Computed values

r2SCAN+D4 predicts that Rb$_3$SbF$_6$ [R3] has a computed band gap of 5.07 eV.
vdW-DF2 predicts that Ti2MoPd [Fm-3m] has a computed band gap of 0.00 eV.
GGA-PBEsol gives NaBa$_4$CuC$_2$O$_{10}$ [I-42m] a computed band gap of 1.20 eV.
GGA-PBEsol predicts that Ta$_2$PtAg$_3$ [R-3m] has a computed band gap of 0.00 eV.
Experiment gives unstrained LiTaO3 (R3c) a band gap of 4.7 eV. SCAN0 gives LiNbO3-type LiTaO$_3$ ((10-10) in-plane biaxial strain of +1.6%, no out-of-plane cell relaxation) a computed band gap of 6.28 eV.
optB88-vdW gives MgAl$_2$O$_4$ spinel [Fd-3m] (uniaxial [110] strain of +2%) a computed band gap of 5.36 eV.
GGA-PBEsol gives Ti$_3$Pd$_5$ [P4/mmm] ((110) plane strained biaxially by +0.8%) a computed band gap of 0.00 eV.
r2SCAN+rVV10 predicts that BIn$_3$N$_3$P [Amm2] has a computed band gap of 0.00 eV.
rVV10 predicts that SrHgO$_2$ [P6$_3$/mmc] has a computed band gap of 1.99 eV.
HSE gives Mg$_2$Nb$_2$Ti [I4/mmm] a computed band gap of 0.00 eV.
HSE predicts that GaAlPSb [Pmc2$_1$] has a computed band gap of 0.93 eV.
r²SCAN predicts that Sr$_2$BiSbO$_6$ [C2/m] has a computed band gap of 2.57 eV.
HSE gives HgZn$_3$S$_3$Te [R3m] (uniaxial ε_[1-100] = +1.6%, ε$_⊥$ = 0) a computed band gap of 0.00 eV.
Experimentally, InP (phase not stated) at ambient pressure has a band gap of 1.34 eV (ion-implanted). GGA-PBEsol gives InP [I4/m] (1 GPa) a computed band gap of 0.00 eV.
HISS predicts that MoNiAl$_2$ [P4/mmm] has a computed band gap of 0.00 eV.
As measured, Nb3B4 (Immm) has a band gap of 0 eV (metallic, no gap). r2SCAN+D3(BJ)-ATM gives Nb$_3$B$_4$ [Immm] a computed band gap of 0.00 eV.
Experiment gives AgCuZnSnSe4 (alloy, I-4) a band gap of 1.12 eV (film). HSE12 gives AgCuZnSnSe4 [I-4] a computed band gap of 1.23 eV.
HSE gives InGa$_2$BP$_4$ [R3m] ((0001) plane strained biaxially by +1%) a computed band gap of 0.82 eV.
BEEF-vdW gives TiTa$_2$W [C2] a computed band gap of 0.00 eV.
HSE predicts that MgCd$_3$S$_2$Se$_2$ [R3m] (4.5 GPa) has a computed band gap of 1.95 eV.
HISS+SOC predicts that Ta$_2$Ru$_2$NiCo$_3$ [C2/m] has a computed band gap of 0.00 eV.
HSE predicts that LiTaOsGe [F-43m] has a computed band gap of 1.23 eV.
r2SCAN+D3(BJ) gives RbNa2H3 [Immm] a computed band gap of 3.57 eV.
PBE0 gives Sn$_2$S$_3$Se [P-1] ((100) plane strained biaxially by -0.8%) a computed band gap of 2.27 eV.